Calculated properties

vdW-DF-C09 gives Y2Al5BN8 in P3m1 (pressure: 9 GPa) a m_e* of 0.39 m0.
DFT-LDA gives zinc telluride in F-43m a m_e* of 0.08 m0. As measured, it has an electron mass of 0.13 m_e.
PBE+D3(BJ) gives a two-dimensional crystal of AsSbSTe2 (biaxially strained in plane by +3%) a m_e* of 0.09 m0.
GLLB-SC gives CuGaI4 in I-4 (+1.5% isotropic strain within the (001) plane) a m_e* of 0.81 m0.
GGA-PBEsol predicts that ordered YCl1.5Br1.5 in Pm (remark: doubtful) has a m_e* of 1.60 m0.
GGA-PBE gives LaScSi2O7 in C2 (remark: doubtful) a m_e* of 2.54 m0.
GGA-PBEsol predicts that YSc2In3N6 in P3m1 (+1% isotropic strain within the (0001) plane) has a m_e* of 0.52 m0.
GGA-PBE predicts that ordered Ta0.25Nb0.75N in C2 (+1.5% [100]/[001] shear strain) (remark: doubtful: the k-points may have missed a band edge, or a crossing of bands) has a m_e* of 0.51 m0.
AM05 predicts that Ge5Si9 in R3m has a m_e* of 0.28 m0.
PBE+D3(BJ) predicts that ZnCdSeTe in Pmm2 (+2% [010] uniaxial strain) has a m_e* of 0.07 m0.
PBE+D3(BJ) predicts that Mg2CdCl6 in C2/m has a m_e* of 0.53 m0.
GGA-PBEsol gives LaBiAl2O6 in P4/mmm a m_e* of 0.40 m0.
GGA-PBE predicts that LiGeTaO5 in C2/c (+2.4% [010] uniaxial strain) has a m_e* of 1.03 m0.
GGA-PBE predicts that Li4AgF5 in R-3m (+3% isotropic strain within the (0001) plane) has a m_e* of 1.51 m0.
DFT-LDA gives Ga2ScAlO6 in P1 (+1% biaxial strain in the (100) plane) a m_e* of 0.35 m0.
r²SCAN predicts that In2GeSiO7 in C2/m (C2/m chemical order, 100% hetero-pairs) has a m_e* of 0.32 m0.